Calculated properties

orthorhombic barium orthosilicate
functional: r²SCAN
average volume per atom: 16.1 Å^3/atom
lab value: volume = 15.84 Å³/atom (diffraction)

beta-Ag₈Se₆Sn
functional: vdW-DF-cx
remark: it relaxed far from the starting structure
average volume per atom: 22.2 Å^3/atom
lab value: volume = 22.80 Å³/atom (diffraction)

BeBr2 (Ibam)
functional: MS2
average volume per atom: 30.4 Å^3/atom
lab value: volume = 26.77 Å³/atom (diffraction)

hafnium tin carbide MAX phase (P6₃/mmc, hexagonal)
functional: PBE+D3
average volume per atom: 17.1 Å^3/atom

Fe2TiO4 (Imma)
functional: GGA-PBEsol
average volume per atom: 10.3 Å^3/atom
lab value: Fe2TiO4 (Fd-3m): volume = 11.14 Å³/atom (diffraction)

demicheleite-(Br) (BiSBr) (Pnma)
functional: PBE+D3
average volume per atom: 26.8 Å^3/atom
lab value: volume = 26.00 Å³/atom (diffraction)

ilmenite FeTiO3 (R-3)
functional: GGA-PBEsol
average volume per atom: 10.1 Å^3/atom
lab value: volume = 10.53 Å³/atom (diffraction)

Li₂Mo₂O₁₁Se₂ (Pmn2₁, orthorhombic)
functional: PBE0
average volume per atom: 13.2 Å^3/atom

CdSe₄SnTl₂ (I4̄2m, tetragonal)
functional: GGA-PBEsol
average volume per atom: 27.1 Å^3/atom

inverse spinel copper ferrite (Imma, orthorhombic)
functional: r2SCAN+U
average volume per atom: 10.6 Å^3/atom

rock-salt hafnium nitride
functional: BLYP
average volume per atom: 12.1 Å^3/atom
lab value: volume = 11.53 Å³/atom (diffraction)

Heusler Ru2HfSn (Fm-3m)
functional: DFT-LDA
average volume per atom: 15.8 Å^3/atom